Computed values

GGA-PBE gives As1 In2 P1 (space group P-4m2) (+2% uniaxial strain along [001]) a V/N of 28.2 Å³/atom.
GGA-PBEsol gives CuAu-ordered InGaSb2 (+1.6% uniaxial strain along [100]) a lowest ω_opt(Γ) (< 0 if imaginary) of 42.51 cm⁻¹.
DFT-LDA gives hexagonal-diamond Ge (space group P63/mmc) (-0.5% uniaxial strain along [11-20]) (remark: without LO-TO splitting) a top zone-centre optical mode of 298 cm⁻¹. When unstrained Ge (4-layer polytype, P63/mmc) is measured, the highest zone-centre phonon is 299 cm⁻¹ (powder, Raman).
r²SCAN gives C2 Mg1 Na2 O6 (space group R-3) (at 5 GPa) (remark: without LO-TO splitting) a top zone-centre optical mode of 1477 cm⁻¹.
PBE+U gives Co2Si2O7 (space group C2/c) a V/N of 11.7 Å³/atom.
revPBE+D3(BJ) gives lithium gallium diselenide (LiGaSe2) (space group Ima2) a hole effective mass mh* harmonically averaged over directions of 0.545 m0 and an E − E(R3m ordering) of -37.47 meV per atom.
GGA-PBE gives Ag1 Co3 Ti2 (space group R-3m) a unit cell dimension a of 4.782 Å, a unit-cell edge length c of 12.69 Å, a calculated density of 7.543 g/cm3 and a mean nearest-neighbour distance of 2.543 Å.
GFN1-xTB (tight binding) gives Ti3CN2 (space group P-3m1) (-0.8% biaxial strain in the (0001) plane) a strain energy per atom of 1.322 meV per atom and an avg. in-plane stress (+ = tension) of -3.563 GPa.
GGA-PBE predicts that Cs3 F4 Rb1 (space group Cmmm) (remark: doubtful) has a hole effective mass mh* harmonically averaged over directions of 2.132 m0.
HSE06@PBE predicts that O6 Pb1 Sr1 Zr2 (space group I-42m) has a computed electronic band gap of 4.62 eV.
r²SCAN gives Se1 Te1 Zn2 (space group Pm) a hole effective mass mh* harmonically averaged over directions of 0.254 m0.
GGA-PBEsol predicts that Hg2 Nb2 O7 (space group Fd-3m) (+1% biaxial strain in the (001) plane) has a calculated density of 8.045 g/cm3, a mean nearest-neighbour distance of 2.054 Å, a shortest Nb–neighbor distance in the first coordination shell of 1.968 Å, a d_max from Nb to its first coordination shell of 1.985 Å and an εzz (z normal to the (001) plane) of -0.954 %.
GGA-PBE predicts that Cs4GaTaCl12 (space group R-3m) has a computed smallest direct gap of 1.256 eV.
B3LYP gives β-tungsten silicide (+1.5% biaxial strain in the (10-10) plane) a computed electronic band gap of 0.89 eV. As measured, WSi2 (hexagonal, P6222) has a band gap of 0.4 eV (film, resistivity vs temperature).
PBE+U predicts that Fe3 O6 Ti1 (space group R3) (+2% biaxial strain in the (0001) plane) has a total magnetic moment per atom of 0.40 μ_B/atom.
r²SCAN predicts that AgSn (space group Pm-3m) has an electronic DOS in a window of about ±0.2 eV centered on the Fermi energy of 0.333 states/eV per atom and an average Fermi velocity of 12.81 10⁵ m/s.